Computed values

PBE run on bcc silver finished: V/N = 18 Å³ per atom [experiment: Ag (Fm-3m): volume = 17.06 Å³/atom (diffraction)]
PBE run on ordered Zr₀.₅Ti₄.₅Ge₃ (space group #38), biaxial ε∥ = -1.6%, (010) plane finished: V/N = 16 Å³ per atom
rev-vdW-DF2 run on GeBi3SbTe7 (space group P3m1) finished: V/N = 33 Å³ per atom
r²SCAN+D3(BJ) run on bismuth disulfide (space group #12) finished: V/N = 24 Å³ per atom
r2SCAN run on Al5NP3As (space group Imm2) finished: V/N = 18 Å³ per atom
MACE-MPA-0 (machine-learned potential) run on CoRuAl2 (space group P4/mmm), +1.5% uniaxial strain along [001] finished: V/N = 13 Å³ per atom
PBEsol run on CdGeAs2 (space group Aem2), -0.8% biaxial strain in the (100) plane finished: V/N = 25 Å³ per atom
PBE run on RhCo₂ (space group #187) finished: V/N = 12 Å³ per atom
PBEsol run on ordered In₀.₅Al₀.₅Bi (space group #216) finished: V/N = 35 Å³ per atom
PET-MAD-S 1.6 (machine-learned potential) run on Au₃InSn₄ (space group #164), biaxial ε∥ = -0.75%, (112̄0) plane finished: V/N = 24 Å³ per atom
PET-OMat-S+D3(BJ) (machine-learned potential) run on Bi₄NO₄Br (space group #12), -1.5% uniaxial strain parallel to [010] finished: V/N = 18 Å³ per atom
PBEsol run on La3SiI5 (space group P-1) finished: V/N = 40 Å³ per atom